Simulation summary

r2SCAN predicts that AgCuS (P4/nmm) has a theoretical band gap of 0.0 eV. In the lab, AgCuS (room-temperature orthorhombic (beta), Cmc21) shows a band gap of 0.9 eV (optical diffuse reflectance).
r2SCAN+U predicts that CrGaO6V2 (R3) has a net moment of 0.1 μB per atom.